Calculated properties

[HSE06] Rh₂LaSi₂N (space group I4/mmm) (remark: without LO-TO splitting): highest zone-center phonon = 985 cm⁻¹
[N12] Rb₃OI (space group Pm-3m) (remark: without LO-TO splitting): highest zone-center phonon = 147 cm⁻¹
[r2SCAN] Al₂Hf₃B₄ (space group R32), +0.8% axial strain in the [1-100] direction (remark: without LO-TO splitting): highest zone-center phonon = 738 cm⁻¹
[PBEsol] CsSiS₃ (space group P-1) (remark: without LO-TO splitting): highest zone-center phonon = 549 cm⁻¹
[rev-vdW-DF2] Al₃Fe₂Mn (space group P4/mmm) (remark: without LO-TO splitting): highest zone-center phonon = 346 cm⁻¹
[HSE06] MoW3 (space group Immm), -2% biaxial strain in the (010) plane (remark: without LO-TO splitting): highest zone-center phonon = 283 cm⁻¹
[PBEsol] L12 AgPt₃, (001) biaxial strain, ε = +0.8% (remark: without LO-TO splitting): highest zone-center phonon = 205 cm⁻¹
[PBEsol] Cu3Au-type Pt₃Ti (remark: without LO-TO splitting): highest zone-center phonon = 177 cm⁻¹
[PBEsol] cobalt aluminide (space group P6/mmm) (remark: without LO-TO splitting): highest zone-center phonon = 416 cm⁻¹
[PBEsol] Cd2Zn6S5Se3 (space group P3m1) (remark: without LO-TO splitting): highest zone-center phonon = 335 cm⁻¹
[PBEsol] InK₃I₄ (space group I4/mmm), +1% axial strain in the [100] direction (remark: without LO-TO splitting): highest zone-center phonon = 112 cm⁻¹
[HSE06] delafossite copper indium oxide, +1.5% axial strain in the [11-20] direction (remark: without LO-TO splitting): highest zone-center phonon = 673 cm⁻¹; vs measured: unstrained CuInO2 (3-layer polytype, R-3m): highest zone-centre phonon = 678 cm⁻¹ (powder, Raman)
[LDA] rock-salt TiC (space group Fm-3m), +0.5% uniaxial strain along [110] (remark: without LO-TO splitting): highest zone-center phonon = 555 cm⁻¹
[HSE06] Ir₅V (space group P4/mmm), same cell size and shape as VPt₅ (remark: without LO-TO splitting): highest zone-center phonon = 228 cm⁻¹
[r2SCAN+D3(BJ)] 2H-tin disulfide (space group P-3m1), -2% axial strain in the [1-100] direction (remark: without LO-TO splitting): highest zone-center phonon = 352 cm⁻¹; vs measured: unstrained SnS2 (P-3m1): highest zone-centre phonon = 339 cm⁻¹ (single crystal, room-temperature far-infrared reflectivity)
[PBEsol] Li₃ClI₂ (space group Imm2) (remark: without LO-TO splitting): highest zone-center phonon = 361 cm⁻¹
[PBEsol] SrCaGe2Se4 (space group P2/m) (remark: without LO-TO splitting): highest zone-center phonon = 206 cm⁻¹
[HSE06] Bi₄Se₃O₄ (space group Amm2) (remark: without LO-TO splitting): highest zone-center phonon = 430 cm⁻¹
[MACE-MPA-0 (machine-learned potential)] RuTiGe (space group P-62m) (remark: doubtful: it relaxed to a cell whose proportions differ from the given one's by over 8%; without LO-TO splitting): highest zone-center phonon = 275 cm⁻¹
[PBEsol] CaAuF5 (space group P-1), -0.5% biaxial strain in the (001) plane (remark: without LO-TO splitting): highest zone-center phonon = 597 cm⁻¹
[SevenNet-l3i5 (machine-learned potential)] In₆P₂AsSb₃ (space group P3m1) (remark: without LO-TO splitting): highest zone-center phonon = 307 cm⁻¹
[rVV10] C₂F₆S (space group P2₁/m), pressure: 4 GPa (remark: without LO-TO splitting): highest zone-center phonon = 1792 cm⁻¹
[PET-OMAD-S (machine-learned potential)] Cd2Be4S5Se (space group R3m) (remark: without LO-TO splitting): highest zone-center phonon = 635 cm⁻¹
[optB88-vdW] AlAu₂Sr (space group R-3m) (remark: without LO-TO splitting): highest zone-center phonon = 255 cm⁻¹
[PBEsol] CuFeN (space group P4/nmm) (remark: without LO-TO splitting): highest zone-center phonon = 501 cm⁻¹
[PBEsol] V₂Ta₄C₃ (space group P3m1) (remark: without LO-TO splitting): highest zone-center phonon = 687 cm⁻¹
[PBEsol] zinc-blende gallium arsenide, +1.2% axial strain in the [111] direction (remark: without LO-TO splitting): highest zone-center phonon = 263 cm⁻¹; vs measured: unstrained GaAs (F-43m): highest zone-centre phonon = 267.5 cm⁻¹ (zone-centre TO phonon)
[EAM (force field)] Cu₂Ta (space group P6/mmm) (remark: without LO-TO splitting): highest zone-center phonon = 247 cm⁻¹
[PBEsol] Li₂NaRbS₂ (space group P4mm) (remark: without LO-TO splitting): highest zone-center phonon = 436 cm⁻¹
[PBEsol] SnNi₂O₄ (space group Fd-3m) (remark: not the ground state; without LO-TO splitting): highest zone-center phonon = 591 cm⁻¹
[PET-OMat-S (machine-learned potential)] AuRb₃I₂ (space group I4/mmm) (remark: without LO-TO splitting): highest zone-center phonon = 73 cm⁻¹
[PBEsol] LiAlSiO4 (space group I-4) (remark: without LO-TO splitting): highest zone-center phonon = 929 cm⁻¹